The point defect Al<sub>Zn</sub> in La<sub>2</sub>ZnCrO<sub>6</sub> (R-3, no. 148) (substitution level 1/4) was studied in hybrid DFT (HSE06) (remark: doubtful), where its calculated maximum gap around the Fermi energy equals 1.456 eV.
The point defect V<sub>Se</sub><sup>0</sup> (site 1 of 5) in In<sub>5</sub>Ga<sub>3</sub>Te<sub>3</sub>Se<sub>5</sub> (P1, no. 1) (supercell size: 32 atoms) was studied in HSE06+D3(BJ), where its calculated maximum gap around the Fermi energy equals 0.871 eV and its calculated highest occupied to lowest unoccupied eigenvalue gap equals 0.871 eV.
The point defect As<sub>Al</sub> in WAlO<sub>4</sub> (C2/m, no. 12) (substitution level 1/8) was studied in MN12-L (remark: doubtful: the cells may differ in a second way, such as a distortion that only some of them made, so their differences needn't come from the stated change), where its calculated maximum gap around the Fermi energy equals 0.741 eV and its calculated highest occupied to lowest unoccupied eigenvalue gap equals 0.741 eV.
A neutral O interstitial in O2I (P21/c) (24-atom cell) was studied in DFT (LDA), where its calculated maximum gap around the Fermi energy equals 1.542 eV and its calculated highest occupied to lowest unoccupied eigenvalue gap equals 1.542 eV.
The point defect Tl<sub>In</sub> (site 1 of 4) in InGaTe<sub>2</sub> (P3m1, no. 156) (Tl doping level: 25%) was studied in B1WC, where its calculated maximum gap around the Fermi energy equals 0.788 eV and its calculated highest occupied to lowest unoccupied eigenvalue gap equals 0.788 eV.
Cs<sub>2</sub>K<sub>2</sub>ZnSb<sub>2</sub> (R-3m, no. 166) was studied in hybrid DFT (HSE06), where its calculated maximum gap around the Fermi energy equals 1.572 eV and its calculated highest occupied to lowest unoccupied eigenvalue gap equals 1.572 eV.
Within hybrid DFT (HSE06), the point defect Sn<sub>Ti</sub> in TiRuO<sub>3</sub> (P2<sub>1</sub>/m, no. 11) (substitution level 1/8) is found to have a calculated maximum gap around the Fermi energy of 2.086 eV and a calculated highest occupied to lowest unoccupied eigenvalue gap of 2.086 eV.
Measurements on AgInTe2 (I-42d) find a band gap of 0.96 eV. AgInTe2 (I-42d) was studied in HISS, where its calculated maximum gap around the Fermi energy equals 1.273 eV and its calculated highest occupied to lowest unoccupied eigenvalue gap equals 1.273 eV.
Within hybrid DFT (HSE06), the point defect V<sub>Cr</sub><sup>0</sup> in CrGe<sub>2</sub>F<sub>6</sub> (P-1, no. 2) (supercell size: 36 atoms) is found to have a calculated maximum gap around the Fermi energy of 2.902 eV, a calculated highest occupied to lowest unoccupied eigenvalue gap of 2.902 eV, a net magnetic moment of the simulation cell (spin only) of 10 Bohr magnetons and a maximum local spin moment of 3.298 Bohr magnetons.
As measured, undoped CuAlTe2 (I-42d) has a band gap of 2.06 eV (approximate). The point defect Mo<sub>Cu</sub> in chalcopyrite CuAlTe<sub>2</sub> (substitution level 1/8) was studied in hybrid DFT (HSE06) (remark: doubtful: a missing or small moment may come from starting with too little spin, or none), where its calculated maximum gap around the Fermi energy equals 0.329 eV, its calculated highest occupied to lowest unoccupied eigenvalue gap equals 0.000 eV, its net magnetic moment of the simulation cell (spin only) equals 1.001 Bohr magnetons and its maximum local spin moment equals 0.735 Bohr magnetons.
BaRuO4F (C2/m) was studied in hybrid DFT (HSE06) (remark: doubtful: the run may have ended in a false, metastable or unconverged electronic or spin state), where its calculated maximum gap around the Fermi energy equals 2.541 eV and its calculated highest occupied to lowest unoccupied eigenvalue gap equals 0.099 eV.
Cd<sub>4</sub>Se<sub>3</sub>Te (Amm2, no. 38) was studied in DD-r2SCANH, where its calculated maximum gap around the Fermi energy equals 1.481 eV and its calculated highest occupied to lowest unoccupied eigenvalue gap equals 1.481 eV.
The point defect Bi<sub>Sn</sub> in SnGaF<sub>5</sub> (C2/c, no. 15) (Bi doping level: 25%) was studied in hybrid DFT (HSE06), where its calculated maximum gap around the Fermi energy equals 2.134 eV, its calculated highest occupied to lowest unoccupied eigenvalue gap equals 1.440 eV, its net magnetic moment of the simulation cell (spin only) equals 1 Bohr magnetons and its maximum local spin moment equals 0.178 Bohr magnetons.
A neutral Ca-on-Mg antisite in Rb2CaMgBi2 (P-4m2) (24-atom cell) was studied in hybrid DFT (HSE06), where its calculated maximum gap around the Fermi energy equals 1.202 eV and its calculated highest occupied to lowest unoccupied eigenvalue gap equals 1.202 eV.
Ru substituting for In in delafossite CuInO2 (R-3m) (1 in 7) was studied in LAK, where its calculated maximum gap around the Fermi energy equals 0.845 eV and its calculated highest occupied to lowest unoccupied eigenvalue gap equals 0.845 eV.
The point defect Se<sub>i</sub><sup>0</sup> in K<sub>2</sub>AcBiSe<sub>4</sub> (P2/m, no. 10) (supercell size: 32 atoms) was studied in hybrid DFT (HSE06), where its calculated maximum gap around the Fermi energy equals 2.352 eV and its calculated highest occupied to lowest unoccupied eigenvalue gap equals 2.352 eV.
Within HISS, the point defect Nb<sub>Cd</sub> in wurtzite-stannite Cu<sub>2</sub>CdSiSe<sub>4</sub> (substitution level 1/4) (remark: doubtful) is found to have a calculated maximum gap around the Fermi energy of 0.961 eV.
The point defect Sb<sub>Te</sub> in CsAcTe<sub>2</sub> (R-3m, no. 166) (Sb doping level: 7.14%) was studied in HISS (remark: doubtful: the cells may be in different spin or electronic states, so their differences needn't come from the stated change), where its calculated maximum gap around the Fermi energy equals 1.208 eV and its calculated highest occupied to lowest unoccupied eigenvalue gap equals 0.992 eV.
Within DFT (r2SCAN), a neutral Lu vacancy in LuAl3C3 (P63/mmc) (56-atom cell) is found to have a calculated maximum gap around the Fermi energy of 0.523 eV and a calculated highest occupied to lowest unoccupied eigenvalue gap of 0.000 eV.
Experimentally, undoped LaVO4 (monoclinic monazite, P21/c) has a band gap of 3.4 eV (powder, 300 K, diffuse reflectance). Within PBEsol+SOC, the point defect Ce<sub>La</sub> in m-LaVO<sub>4</sub> (substitution level 1/4) is found to have a calculated maximum gap around the Fermi energy of 3.245 eV and a calculated highest occupied to lowest unoccupied eigenvalue gap of 0.113 eV.
Within hybrid DFT (HSE06), a neutral In-on-Sc antisite (site 2 of 2) in ScInAl2N4 (P3m1) (48-atom cell) is found to have a calculated maximum gap around the Fermi energy of 1.917 eV and a calculated highest occupied to lowest unoccupied eigenvalue gap of 1.917 eV.
Within hybrid DFT (HSE06), the point defect S<sub>Te</sub><sup>0</sup> (site 1 of 2) in Cd<sub>2</sub>STe (Cm, no. 8) (supercell size: 32 atoms) is found to have a calculated maximum gap around the Fermi energy of 1.281 eV and a calculated highest occupied to lowest unoccupied eigenvalue gap of 1.281 eV.
Experimentally, Ga2Se3 (β, Cc) has a band gap of 2.04 eV (77 K, indirect, electroabsorption). Within DFT (r2SCAN), Ga<sub>2</sub>Se<sub>3</sub> (I4<sub>1</sub>md, no. 109) is found to have a calculated maximum gap around the Fermi energy of 2.289 eV and a calculated highest occupied to lowest unoccupied eigenvalue gap of 2.289 eV.
Mg<sub>2</sub>Zn<sub>5</sub>O<sub>7</sub> (Imm2, no. 44) was studied in RS-DDH, where its calculated maximum gap around the Fermi energy equals 3.724 eV and its calculated highest occupied to lowest unoccupied eigenvalue gap equals 3.724 eV.
Within DD-r2SCANH, KBPO<sub>4</sub>F (Cc, no. 9) is found to have a calculated maximum gap around the Fermi energy of 11.10 eV and a calculated highest occupied to lowest unoccupied eigenvalue gap of 11.10 eV.
Within DFT (LDA), a neutral Te-on-Se antisite in TeSe2 (C2) (24-atom cell) is found to have a calculated maximum gap around the Fermi energy of 0.456 eV and a calculated highest occupied to lowest unoccupied eigenvalue gap of 0.456 eV.
Rb<sub>3</sub>AlF<sub>6</sub> (I4/m, no. 87) was studied in hybrid DFT (HSE06), where its calculated maximum gap around the Fermi energy equals 8.579 eV and its calculated highest occupied to lowest unoccupied eigenvalue gap equals 8.579 eV.
The point defect V<sub>P</sub><sup>0</sup> in Cs<sub>3</sub>Ag<sub>3</sub>P<sub>2</sub> (R-3m, no. 166) (supercell size: 32 atoms) was studied in DFT (r2SCAN), where its calculated maximum gap around the Fermi energy equals 1.365 eV and its calculated highest occupied to lowest unoccupied eigenvalue gap equals 0.000 eV.
When undoped HfO2 (P21/c) is measured, the band gap is 5.9 eV. Within hybrid DFT (HSE06), the point defect In<sub>Hf</sub> in OII-HfO<sub>2</sub> (substitution level 1/8) (remark: doubtful: a hybrid seldom loses a moment, so this one has probably kept a false state from its start) is found to have a calculated maximum gap around the Fermi energy of 4.916 eV, a calculated highest occupied to lowest unoccupied eigenvalue gap of 0.000 eV, a net magnetic moment of the simulation cell (spin only) of 0.000 Bohr magnetons and a maximum local spin moment of 0.000 Bohr magnetons.
Ta substituting for Zr in ZrBr2I2 (P-1) (1 in 6) was studied in r2SCAN+rVV10, where its calculated maximum gap around the Fermi energy equals 1.441 eV and its calculated highest occupied to lowest unoccupied eigenvalue gap equals 0.645 eV.
A neutral Na vacancy in NaGaBr4 (Pnma) (24-atom cell) was studied in DFT-PBEsol (remark: doubtful: the moment doesn't fit the electron count, so bands are partly filled on this k-mesh), where its calculated maximum gap around the Fermi energy equals 3.429 eV and its calculated highest occupied to lowest unoccupied eigenvalue gap equals 0.000 eV.
The point defect Si<sub>Sb</sub> in Rb<sub>2</sub>SnSb<sub>2</sub> (C2/c, no. 15) (substitution level 1/12) was studied in r2SCANh, where its calculated maximum gap around the Fermi energy equals 1.140 eV, its calculated highest occupied to lowest unoccupied eigenvalue gap equals 1.140 eV, its net magnetic moment of the simulation cell (spin only) equals 1 Bohr magnetons and its maximum local spin moment equals 0.371 Bohr magnetons.